{"formula": "KSr2SbI2", "sg": "P-3m1", "xc": "DFT-r2SCAN", "computed band gap [eV]": 1.8}
{"formula": "Mn5B16", "sg": "P2/m", "xc": "DFT-r2SCAN", "remark": "the magnetic order is undecided", "largest atomic moment [μB]": 0.77, "magnetisation [T]": 0.03, "size of the spin polarisation at Fermi level [%]": 24, "lead of parallel spins over the best other order [meV per magnetic atom]": -7}
{"formula": "CoP2I6", "sg": "C2/c", "xc": "r2SCAN+U+rVV10", "net magnetic moment [μB/atom]": 0.0}
{"formula": "Be2PdS3", "sg": "P-4m2", "xc": "DFT-HSE06", "computed least direct gap [eV]": 1.43}
{"formula": "kesterite-type CZTSe", "xc": "DFT-HSE06", "computed least direct gap [eV]": 0.88, "density [g/cm³]": 5.54, "energy above competing phases [meV/atom]": -15, "expt.": "band gap 1.0 eV, density 5.68 g/cm³ (tetragonal, experimental)"}
{"formula": "LaPt2O4", "sg": "I4_1/a", "xc": "DFT-r2SCAN", "net magnetic moment [μB/atom]": 0.0}
{"formula": "Li2IrSn2", "sg": "I41/amd", "xc": "DFT-r2SCAN", "shear modulus [GPa]": 29, "Young's modulus [GPa]": 76}
{"formula": "potassium tricyanomethanide (KC4N3)", "sg": "R-3c", "xc": "DFT-r2SCAN", "formation energy [eV/atom]": 0.1}